Task: estimate the HSE06+D3 result for BaSb2F12 in P-1.
Answer: calculated minimum direct band gap 7.57 eV, ρ 4.63 g/cm3 and energy relative to the most stable decomposition products -50 meV per atom

Q: What does HSE give for Sn(NH<sub>3</sub>)<sub>2</sub>Br<sub>2</sub> in Fmm2, no. 42?
A: The calculated minimum direct band gap is 3.37 eV.

Q: What does HSE give for Hg<sub>2</sub>TaOF<sub>5</sub> in P-1, no. 2?
A: The calculated minimum direct band gap is 4.30 eV.

Task: estimate the HSE result for sodium orthovanadate in I-42m, no. 121.
Answer: calculated minimum direct band gap 5.22 eV

Task: estimate the HSE result for LaBi<sub>2</sub>O<sub>4</sub>Cl in P4/mmm, no. 123.
Answer: calculated minimum direct band gap 2.70 eV
Measurements on LaBi2O4Cl (P21/c) find a band gap of 2.79 eV (powder, optical absorption edge).

Q: What does HSE give for Nb<sub>3</sub>SeI<sub>7</sub> in P3m1, no. 156?
A: The calculated minimum direct band gap is 1.20 eV.

Task: estimate the HSE result for ZrSeS<sub>2</sub> in P2<sub>1</sub>/m, no. 11.
Answer: calculated minimum direct band gap 1.77 eV

Q: What does HSE give for Cd<sub>2</sub>TiO<sub>4</sub> in Pbam, no. 55?
A: The calculated minimum direct band gap is 3.10 eV, the ρ is 6.72 g/cm3 and the energy relative to the most stable decomposition products is 55 meV per atom.

Task: estimate the HSE result for Cs<sub>2</sub>KSbF<sub>6</sub> in R3, no. 146.
Answer: calculated minimum direct band gap 5.86 eV

Q: What does HSE give for ordered SrSn<sub>0.5</sub>Ge<sub>0.5</sub>O<sub>3</sub> in I4/m, no. 87?
A: The calculated minimum direct band gap is 3.06 eV, the ρ is 6.38 g/cm3 and the energy relative to the most stable decomposition products is 66 meV per atom.

Task: estimate the HSE result for Bi<sub>2</sub>HgO<sub>4</sub> in C2/m, no. 12.
Answer: calculated minimum direct band gap 3.54 eV

Task: estimate the HSE result for Ag3TaTe4 in P-43m.
Answer: calculated minimum direct band gap 2.35 eV, ρ 6.10 g/cm3 and energy relative to the most stable decomposition products -67 meV per atom

Q: What does HSE give for ordered Cs<sub>1.5</sub>K<sub>0.5</sub>Te in Cmcm, no. 63?
A: The calculated minimum direct band gap is 2.41 eV.

Q: What does HSE give for KLuZnSe<sub>3</sub> in Cmcm, no. 63?
A: The calculated minimum direct band gap is 3.12 eV, the ρ is 5.23 g/cm3 and the energy relative to the most stable decomposition products is 15 meV per atom.

Task: estimate the HSE result for LaOI in P4/nmm.
Answer: calculated minimum direct band gap 4.59 eV
As measured, it has an optical gap of 4.82 eV (powder, diffuse reflectance edge).

Q: What does r2SCAN+rVV10 give for P2O3S2 in P321?
A: The calculated minimum direct band gap is 4.57 eV.

Q: What does GGA-PBEsol give for tetragonal LiYO<sub>2</sub>?
A: The calculated minimum direct band gap is 4.33 eV.

Q: What does HSE give for As<sub>2</sub>P<sub>2</sub>S<sub>4</sub> in P2<sub>1</sub>/c, no. 14?
A: The calculated minimum direct band gap is 2.93 eV.

Task: estimate the HSE result for thallium antimony sulfide in Cm, no. 8.
Answer: calculated minimum direct band gap 0.89 eV and ρ 6.05 g/cm3
In the lab, TlSbS2 (P-1) shows a smallest direct gap of 1.69 eV (300 K, reflectivity). In the lab, TlSbS2 (weissbergite, P-1) shows a density of 5.79 g/cm³.

Task: estimate the HSE result for Ca<sub>3</sub>MgSi<sub>2</sub> in P2<sub>1</sub>/m, no. 11.
Answer: calculated minimum direct band gap 0.28 eV

Task: estimate the HSE result for SnBrF in P4/nmm.
Answer: calculated minimum direct band gap 2.92 eV

Q: What does HSE give for CsBr<sub>2</sub>F in P4mm, no. 99?
A: The calculated minimum direct band gap is 3.16 eV.

Q: What does HSE give for In<sub>5</sub>Cr<sub>3</sub>O<sub>12</sub> in I2<sub>1</sub>3, no. 199?
A: The calculated minimum direct band gap is 2.92 eV and the ρ is 6.51 g/cm3.

Task: estimate the HSE result for LuAlF<sub>6</sub> in P4<sub>2</sub>/mcm, no. 132.
Answer: calculated minimum direct band gap 9.72 eV